{"compound": "Co5 Ni4 Ru1", "space_group": "No. 6", "method": "r2SCAN+rVV10", "remark": "doubtful: it includes the strain energy of another functional's geometry", "E_f [eV/atom]": 0.02}
{"compound": "(001) Ag4 Cu1 surface", "space_group": "No. 63", "system": "d_slab = 8.0 Å", "method": "SOGGA", "WF [eV]": 4.21}
{"compound": "Ag3 Pt5", "space_group": "No. 65", "system": "neutral V_{Ag} (next to 4 Ag and 8 Pt), 32-atom host supercell, Pt-rich regime", "method": "r2SCAN+SOC", "remark": "doubtful: it includes the strain energy of another functional's geometry", "energy of formation [eV]": 1.01}
{"compound": "full-Heusler LiIrGa2", "method": "vdW-DF-C09", "density of states N(E) averaged over approximately EF ± 0.4 eV [states/eV per atom]": 0.405}
{"compound": "Mg5 Mn1 Pt6", "space_group": "No. 71", "system": "neutral V_{Pt} (next to 7 Mg, 1 Mn and 4 Pt), 24-atom supercell", "method": "r2SCAN+rVV10", "density of states N(E) averaged over approximately EF ± 0.4 eV [states/eV per atom]": 0.260, "spin polarization P close to the Fermi level [%]": -8.26, "net spin magnetic moment per cell [μB]": 9.036, "largest local spin magnetic moment μ_spin [μB]": 4.224}
{"compound": "(10-10) Ca1 O2 Zn1 surface", "space_group": "No. 152", "system": "d_slab = 6.3 Å", "method": "r2SCAN+D3(BJ)", "E_surf [J/m²]": 1.26}
{"compound": "S6 Ta1 Zr2", "system": "neutral V_{Zr} in a sheet, 27-atom supercell", "method": "HSE06 hybrid DFT", "remark": "doubtful", "density of states N(E) averaged over approximately EF ± 0.4 eV [states/eV per atom]": 0.307}
{"compound": "chalcopyrite AgInTe2", "system": "Au_{Ag}, site fraction 1/8", "method": "r2SCAN meta-GGA", "cell parameter a [Å]": 6.509, "c-axis length [Å]": 12.83, "doped-site bond distance d_avg, averaged over the 4 nearest neighbours [Å]": 2.753, "per-atom volume change ΔV/V0 [%]": -0.256}
{"compound": "(10-10) Al3 As2 Sb1 surface", "space_group": "No. 186", "system": "d_slab = 7.1 Å", "method": "HLE16", "E_vac − E_VBM [eV]": 6.06}
{"compound": "2H-WSe2", "system": "Co_{W}, site fraction 1/8", "method": "mTASK", "net spin magnetic moment per cell [μB]": 2.994, "largest local spin magnetic moment μ_spin [μB]": 2.052}
{"compound": "Pd7 Rh2", "space_group": "No. 162", "method": "PET-MAD-S 1.6 (machine-learned potential)", "lowest optical-branch frequency at the BZ center (negative for an imaginary mode) [cm⁻¹]": 83.36}
{"compound": "NaCN4H3O", "space_group": "Pmma", "method": "rev-vdW-DF2", "cell volume per atom [Å^3/atom]": 10.3, "experimental value": "volume = 10.64 Å³/atom (diffraction)"}